Calculated properties

When CdI2 (phase not stated) is measured, the band gap is 3.1 eV (bulk). According to HSE06, rhombohedral CdI2 [R3m] has a calculated band gap of 3.23 eV. At the HSE06 level, YOBr [P4/nmm] shows a calculated band gap of 5.64 eV. According to DD-r²SCANH with spin-orbit coupling, rhombohedral NaBi(BO3)2 [R-3] has a calculated band gap of 4.38 eV. Measurements on MnO2 (P42/mnm) find a band gap of 0.26 eV (powder). At the PBE+U level, rutile MnO2 shows a calculated band gap of 0.23 eV. According to HSE06, tetragonal CsCl5 [I4/mmm] has a calculated band gap of 3.21 eV. According to PBE, CaHF3 [Pna21] has a calculated band gap of 7.08 eV. At the HSE06 level, hexagonal KLuHgF6 [P-6] shows a calculated band gap of 5.25 eV. According to HSE06, triclinic Li3SbO4 [P-1] has a calculated band gap of 3.73 eV. At the r2SCAN level, monoclinic Li4Mo3O11 [C2] shows a calculated band gap of 3.90 eV. At the HSE06 with spin-orbit coupling level, cubic LiBiTe2 [Fd-3m] shows a calculated band gap of 0.87 eV. At the HSE06 level, orthorhombic SrLaTaO5 [Cmc21] shows a calculated band gap of 4.56 eV. According to r²SCANh, double perovskite Ba2InTaO6 has a calculated band gap of 5.70 eV. According to r²SCAN+U, Cs3Co2Fe3O10 [P21212] has a calculated band gap of 1.50 eV. At the HSE06 level, CmHfTaO6 [P-1] shows a calculated band gap of 5.10 eV. According to HSE06, monoclinic Lu2SbS3Br3 [P21/m] has a calculated band gap of 2.66 eV. At the HSEsol level, tetragonal SrAg2SiTe4 [I-42m] shows a calculated band gap of 0.38 eV.